DFT results

Calculations on NaCuMn2O6 (P63/mcm) with r2SCAN+rVV10 yield a shear modulus of 36 GPa and a Young's modulus of 93 GPa. With HSE, we obtain for Ag<sub>3</sub>SbS<sub>3</sub> (silver thioantimonite) (P6<sub>3</sub>) a calculated band gap of 2.28 eV. Measurements on Ag3SbS3 (R3c) find a band gap of 1.91 eV (single crystal, 300 K, optical absorption edge). With r²SCAN, we obtain for Ti2VSb (P42/mmc) (no spin) a formation energy of -0.34 eV/atom. With r²SCAN, we obtain for the ScHfCu<sub>2</sub>(110) surface (Fm-3m) a surface energy of 1.59 J/m2. With r2SCAN+rVV10, we obtain for Li<sub>2</sub>MnTeO<sub>6</sub> (P-31c) a calculated band gap of 2.77 eV. With r²SCAN, we obtain for Lu7Ru2Te2 (Imm2) (no spin) a formation energy of -0.76 eV/atom. Calculations on BaMgBiBr (P-3m1) with r2SCAN+rVV10 yield a density of 5.13 g/cm³ and a cohesive energy of 3.41 eV/atom. With HSE, we obtain for BaPa<sub>2</sub>O<sub>6</sub> (R32) a calculated band gap of 4.97 eV. With GGA-PBE, we obtain for Pr<sub>2</sub>O<sub>2</sub>Se (praseodymium oxyselenide) (Amm2) (remark: 4f moments left out) a net magnetic moment of 0.00 μB/atom. With GGA-PBE, we obtain for Cs3MnCl5 (I4/mcm) a largest atomic moment of 4.13 μB, a magnetisation of 0.00 T and a lead of parallel spins over the best other order of 0.0 meV per magnetic atom. With HSE, we obtain for La(SeO<sub>4</sub>)Br (Pc) a calculated least direct gap of 4.15 eV. With r²SCAN, we obtain for potarite (PdHg) (P4/mmm) a shear modulus of 37 GPa and a Young's modulus of 100 GPa.